Simulation summary

We ran r2SCAN on orthorhombic Pb6O10B3F [Pbcm, No. 57] and found that its electronic dielectric constant is 4.21, its lowest zone-centre optical mode frequency is 19 cm⁻¹ and its wavenumber of the highest vibrational mode at the Brillouin zone center with TO–LO splitting is 1373 cm⁻¹. We ran r²SCAN+rVV10 on ZnSiAs2 [P-42c] and found that its theoretical minimum direct band gap is 0.86 eV. Experiment gives ZnSiAs2 (chalcopyrite, I-42d) a smallest direct gap of 2.13 eV (300 K, A transition, pseudodirect material). We ran r2SCAN on hexagonal USr2N3Cl [P6_3/mmc, No. 194] and found that its net spin moment is 0.0 μ_B/atom. When tetragonal PbSr3S4 [I4/mmm, No. 139] is calculated with r2SCAN, the E_f is -2.0 eV per atom. We ran r²SCAN+rVV10 on BaMg2PbSn [P4/nmm] and found that its E_f is -0.5 eV per atom. We ran r2SCAN on K3Cd16 [P4/nnc] and found that its volumetric mass density is 6.55 g cm⁻³, its energy above the convex hull of competing phases is -33 meV atom⁻¹, its cohesive energy is 1.16 eV per atom and its density of states at the Fermi level is 0.36 per eV per atom. We ran RPBE on tetragonal Cu2Sb [P4/nmm, No. 129] (compare: elements) and found that its V_RPBE is 17.21 Å3/atom and its ΔEf (RPBE) is 0.025 eV per atom. In experiments on it, the volume is 16.28 Å³/atom (diffraction) and the formation enthalpy is -12 kJ/mol (thermochemical compilation). When hexagonal PtLu2H2Se [P-6m2, No. 187] is calculated with r²SCAN+D3, the E_f is -1.1 eV per atom. When AlGeTe3 [P-1] is calculated with HSE06, the theoretical minimum direct band gap is 1.01 eV. We ran rev-vdW-DF2 on PbTeI6 [R3] and found that its volumetric mass density is 5.40 g cm⁻³. We ran PBEsol, at 300 K with vibrations on BaSi2 [P63/mmc] and found that its PBEsol volume at 300 K including vibrational effects is 24.64 Å3/atom. Experimentally, BaSi2 (P-3m1) has a volume of 25.20 Å³/atom (diffraction). When rhombohedral Co2Li3Ge2 [R-3m, No. 166] (no spin) is calculated with r2SCAN, the volumetric mass density is 5.38 g cm⁻³, the cohesive energy is 3.36 eV per atom and the density of states at the Fermi level is 0.503 per eV per atom. We ran r²SCAN+rVV10 on trigonal Ga4Ni3Na4K4 [P-3m1, No. 164] and found that its volumetric mass density is 2.38 g cm⁻³, its energy above the convex hull of competing phases is 75 meV atom⁻¹, its cohesive energy is 2.46 eV per atom and its density of states at the Fermi level is 0.50 per eV per atom. When cubic InPtTe [F-43m, No. 216] is calculated with PBEsol, the atomic volume is 23 Å3/atom. When orthorhombic Sn3Hg5 [Cmcm, No. 63] is calculated with r2SCAN, the net spin moment is 0.0 μ_B/atom. When monoclinic HfRb2Se3 [C2/c, No. 15] is calculated with r²SCAN+rVV10, the volumetric mass density is 4.84 g cm⁻³ and the cohesive energy is 4.31 eV per atom.